PBEsol predicts that BaScSb (space group P4/nmm) has an average volume per atom of 31.8 Å^3/atom.
PET-OMat-S+D3(BJ) (machine-learned potential) predicts that CuGaSeTe (space group I212121) (+2.4% biaxial strain in the (100) plane) has an average volume per atom of 24.7 Å^3/atom.
rVV10 gives Ta3PtN (space group Pm-3m) an average volume per atom of 15.4 Å^3/atom.
r2SCAN+rVV10 gives PtSn2 (space group I4/mcm) an average volume per atom of 20.8 Å^3/atom. In experiments on PtSn2 (Fm-3m), the volume is 22.25 Å³/atom (diffraction).